Calculated properties

- rock-salt AlN: GGA-PBEsol (remark: without LO-TO splitting) highest-frequency Γ mode without LO–TO splitting 465 cm⁻¹; vs measured: AlN (F-43m): highest zone-centre phonon = 646 cm⁻¹ (film, infrared spectroscopic ellipsometry)
- RbK₅NiBi₅ [Pmmn]: GGA-PBE total magnetic moment per atom 0.0 Bohr magnetons per atom
- hexagonal diamond Sn [P63/mmc], -2% biaxial strain in the (11-20) plane: PET-OMat-S (machine-learned potential) E(ε) − E(0) 6.985 meV per atom, avg. in-plane stress (+ = tension) -1.510 GPa
- PbAsO₃ [Fm-3m]: GGA-PBEsol E_f -1.1 eV atom⁻¹
- ZrSiC2 [P3m1], P3m1 order with 38% unlike pairs: GGA-PBE (remark: doubtful: the gap is so narrow that the bands may be inverted) conduction-band effective mass 0.80 m_0
- SrVN₂ [P4/nmm], under 20 GPa: GGA-PBEsol mean density of states in a window of roughly ±0.2 eV centred on E_F 0.622 states/eV per atom
- TaCrN₂ [P-6]: MACE-MPA-0 (machine-learned potential) bulk modulus K 243 GPa
- PtNiSi [F-43m]: DFT-LDA lowest zone-center optical phonon frequency (negative if imaginary) 195.8 cm⁻¹
- SnHfSSe₃, 2D sheet: HSE theoretical band gap E_g 0.5 eV
- brownmillerite Sr₂In₂O₅: HSE06@PBE theoretical band gap E_g 2.2 eV
- In₂GaAlS₆ [R3]: HSE06@PBE theoretical minimum direct energy gap 2.035 eV
- TaMoSe4, sheet, -2% uniaxial strain in its plane, at right angles to a shortest lattice vector: r²SCAN cell parameter a 3.425 Å, lattice parameter b 5.792 Å, mean NN distance 2.549 Å, thickness excluding van der Waals radii 3.352 Å, minimum distance from Se to its nearest neighbors 2.536 Å, distance from selenium to the furthest atom in its first coordination sphere 2.580 Å
- SnSiO₄ [Cmmm], +1.5% equibiaxial strain in (010), other strain components zero: GGA-PBEsol mean NN distance 1.865 Å, minimum distance from Sn to its nearest neighbors 2.050 Å, distance from tin to the furthest atom in its first coordination sphere 2.081 Å
- Ru₂PtNi [P4/mmm]: RPBE bulk modulus K 255 GPa
- Ca2In2O5 [Ima2]: MACE-MPA-0+D3(BJ) (machine-learned potential) (remark: without LO-TO splitting) highest-frequency Γ mode without LO–TO splitting 627 cm⁻¹
- GaCrP [P-62m], +1.6% uniaxial strain along [1-100], other dimensions held: MACE-MPA-0 (machine-learned potential) E(ε) − E(0) 0.929 meV per atom, tension-positive uniaxial stress 1.367 GPa